Computed values

Crystal & Space group & Method & Result & measured \\
\hline
LaAgTiO$_{4}$ & #129 & DFT-HSE06 & formation enthalpy -2.68 eV/atom & - \\
K$_{2}$ZnAs$_{2}$ & #15 & HSEsol & formation enthalpy -0.42 eV/atom & - \\
YZrO$_{2}$N & #185 & DFT-r2SCAN & volume per atom 13.9 Å^3/atom & - \\
PbMgF$_{6}$ & #148 & DFT-r2SCAN & volume per atom 13.8 Å^3/atom & volume 13.88 Å³/atom (diffraction) \\